1. (0 1 0) monoclinic sodium metathioantimonite surface (#15): r²SCAN+rVV10 specific surface energy 0.33 J/m^2
2. (0 0 1) tetragonal SnRhMn<sub>2</sub> surface (#119): r2SCAN specific surface energy 1.40 J/m^2
3. ScAuSi (P-6m2): r2SCAN ΔE<sub>f</sub> -0.81 eV/atom
4. HgAg<sub>2</sub>GeSe<sub>3</sub>S (#31): G0W0 with spin-orbit coupling calculated E<sub>gap</sub> 0.63 eV
5. Sr<sub>5</sub>Si<sub>2</sub>Bi (#140): r2SCAN D<sub>calc</sub> 4.29 g/cm3, energy above the convex hull of competing phases -31 meV per atom, energy of cohesion 3.29 eV/atom, DOS at E<sub>F</sub> 0.05 per eV per atom
6. V3N2 (R-3c): r2SCAN ΔE<sub>f</sub> -1.15 eV/atom
7. Ca3SbP (Pm-3m), (110) surface: r²SCAN+rVV10 valence band maximum below the vacuum level 2.72 eV
8. (5 0 -1) Cr<sub>2</sub>MoV<sub>8</sub> surface (#12): r2SCAN work function 3.65 eV
9. Pd<sub>2</sub>SeI<sub>2</sub> (#141): optB86b-vdW (remark: the crystal is unstable) reaction energy for release of solid iodine -1.439 eV per I atom
10. HgGeTe (#62): r²SCAN+rVV10 rigidity modulus 17 GPa, Young's modulus 44 GPa
11. Ti<sub>9</sub>C<sub>2</sub>N<sub>4</sub> (#165): r2SCAN D<sub>calc</sub> 4.97 g/cm3, energy above the convex hull of competing phases 104 meV per atom, energy of cohesion 6.44 eV/atom, DOS at E<sub>F</sub> 0.68 per eV per atom
12. CaPo (calcium polonide) (#225): r²SCAN+rVV10 cell volume per atom 34.4 Å³/atom
13. MnP-type zirconium monotelluride: r²SCAN+rVV10 rigidity modulus 51.2 GPa, Young's modulus 130 GPa
14. WV<sub>2</sub>O<sub>6</sub> (#136): r²SCAN+U largest site-resolved magnetic moment 1.51 μB, volume magnetization μ<sub>0M</sub> 0.00 T, ferromagnetic stabilization energy relative to the lowest competing magnetic order -20 meV per magnetic atom [lab value: ordered moment 0.9 μB (for V, neutron powder diffraction)]
15. CrFeMgO<sub>4</sub> (#74): HSE06 calculated E<sub>gap</sub> 2.73 eV
16. Ag2ZnSiTe4 (I-42m): r2SCAN bulk modulus B<sub>0</sub> 47 GPa
17. Ca3GeN (Pm-3m): r2SCAN D<sub>calc</sub> 3.12 g/cm3, energy above the convex hull of competing phases -2 meV per atom, energy of cohesion 3.85 eV/atom, DOS at E<sub>F</sub> 0.59 per eV per atom
18. VZrF<sub>6</sub> (#225): HSE06 calculated E<sub>gap</sub> 3.19 eV
19. Cu3AsO4 (I-42m): HSE06 calculated smallest valence-to-conduction band separation at the same k-point 0.53 eV
20. (01-18) Ti<sub>4</sub>C<sub>3</sub>O surface (#166): r2SCAN specific surface energy 1.66 J/m^2
21. PdNiF<sub>6</sub> (#148): r²SCAN+U ΔE<sub>f</sub> -1.80 eV/atom
22. KNaS (Pnma): HSE06 calculated smallest valence-to-conduction band separation at the same k-point 3.62 eV
23. V<sub>4</sub>SrO<sub>8</sub> (#14): a test of r²SCAN+U's magnetic order (no splitting calculated) (remark: not an altermagnet) HSE06 mean altermagnetic band splitting 0.000 eV
24. calcite-type VBO3 (R-3c): r2SCAN magnetic moment 0.40 μB/atom [lab value: net moment 0.362 μB/atom (from static magnetisation)]
25. Na2Ti3O7 (P21/m): the RPA on the volume (on PBEsol's orbitals) RPA equilibrium volume 12.09 Å³/atom [lab value: volume 12.16 Å³/atom (diffraction)]
26. NdFeO3 (Pnma): HSE06 fit to orders, Monte Carlo (remark: classical, and 744 K with the quantum factor) antiferromagnetic ordering temperature T_N by HSE06 total-energy mapping 531 K [lab value: Néel temperature 697 K (Fe sublattice ordering)]
27. SnAlO<sub>3</sub> (#162): r2SCAN D<sub>calc</sub> 4.66 g/cm3, energy above the convex hull of competing phases 122 meV per atom, energy of cohesion 5.45 eV/atom
28. half-Heusler titanium nickel stannide (#216): r2SCAN magnetic moment 0.00 μB/atom
29. (0 1 2) Ag<sub>3</sub>Sb surface (#59): r2SCAN specific surface energy 0.56 J/m^2
30. Ti3Mn2In (P3m1): r2SCAN magnetic moment 0.16 μB/atom
31. Ni<sub>20</sub>Zr<sub>6</sub>P<sub>13</sub> (#174): r2SCAN orientationally averaged coefficient of linear thermal expansion α<sub>L</sub> at room temperature from fully quasiharmonic r²SCAN calculations 11.6 ppm/K, fraction of the positive contribution to thermal expansion canceled by modes with negative Grüneisen parameters at room temperature (r2SCAN) 0.00 %
32. SrSiF<sub>6</sub> (strontium fluorosilicate) (#166): r²SCAN+rVV10 rigidity modulus 37 GPa, Young's modulus 95 GPa